Formula  Symmetry  System  Functional  Remark  Result  observed
C14 HfMn2  -  -  optB86b-vdW  -  magnetization M 0.35 μ_B/atom  -
L12 ScAl3  Pm-3m  -  MACE-MPA-0 (a learned potential that was trained on PBE), at its own relaxed structure and not DFT's  -  atomic volume 17.3 Å³ per atom  -
γ-TiAl  P4/mmm  -  PBEsol  -  cell parameter a 2.796 Å; lattice constant c 4.036 Å  TiAl (tetragonal P4/mmm): a = 2.831, c = 4.067 Å (phase in multiphase Ta-doped Ti-Al alloy, XRD Rietveld refinement)
filled skutterudite CeP12Ru4  -  -  vdW-DF2  -  calculated band-gap energy 0.17 eV  optical gap 0.2 eV (filled skutterudite, optical)
beta-AgI  P63mc  -  OFR2  -  ΔHf -0.23 eV/atom  formation enthalpy -14.9 kcal/mol (hexagonal)
inyoite (CaB3O3(OH)5·4H2O)  -  -  r2SCAN+rVV10  -  atomic volume 8.1 Å³ per atom  -
orthorhombic CsPbBr3  Pnma  -  optB86b-vdW  it relaxed far from the starting structure  elastic stiffness constant C33 16.7 GPa; elastic stiffness constant C44 5.9 GPa; elastic stiffness constant C66 7.4 GPa  -
CsCeCdSe3 (cesium cerium cadmium selenide)  Cmcm, no. 63  on the r2SCAN+rVV10 structure  PBE0  -  calculated band-gap energy 3.77 eV  band gap 2.4 eV (orthorhombic)
erbium orthophosphate  I41/amd, no. 141  -  r2SCAN+D4  -  highest Γ-point phonon frequency including LO-TO splitting 1197 cm⁻¹  -
SrGe2  P-3m1  -  revPBE+D3  -  cell parameter a 4.110 Å; lattice constant c 5.064 Å  a = 4.104, c = 5.165 Å (diffraction)
cobalt(II) niobate  Pbcn, no. 60  -  B3LYP  -  ΔHf -2.66 eV/atom  -
α-SnSe  Pnma  -  r2SCAN0  -  optical dielectric constant 10.9  electronic permittivity 16 (single crystal, along c, 295 K, far-infrared reflectance)